First-principles data

| crystal | space group | case | theory | remark | result | measured |
|---|---|---|---|---|---|---|
| hexagonal ordered Ge0.75Si0.25 | #186 | ε_biax = -2.4% in the (0001) plane, all other strains zero | Tersoff (force field) | - | softest optical mode frequency at q = 0 (negative if unstable) 76.14 cm-1 | - |
| tetragonal CdGeS2 | #140 | under biaxial strain of +1.2% in the (001) plane | revTPSS | - | theoretical band gap 0.00 eV | - |
| rhombohedral Zn3InScO6 | #160 | with the lattice vectors of Zn3InAlO6 | DFT (PBEsol) | - | electron band mass 0.24 m0 | - |
| orthorhombic Sc2NbVAl4Sb4 | #21 | - | rSCAN | doubtful: it includes the strain energy of another functional's geometry | ΔHf -0.24 eV/atom | - |
| tetragonal lithium indium ditelluride | #140 | - | DFT (PBEsol) | - | hole effective mass (harmonic mean over directions) 0.431 m0 | - |
| MnFe2Ni9 | P4/mmm | - | DFT (PBE) | - | DOS within ~0.4 eV of EF 0.809 states/eV per atom; spin polarisation in the vicinity of the Fermi level -33.32 %; maximum site-projected spin moment 3.122 μ_B | - |
| orthorhombic ScPb2NbO6 | #25 | - | mBJ | - | theoretical band gap 2.81 eV | ScPb2NbO6 (alloy, Pm-3m): band gap = 3.2 eV (optical absorption edge) |
| orthorhombic Mn2PtPd3Ni6 | #25 | - | DFT (PBE) | - | volume per atom 12.9 Å^3/atom | - |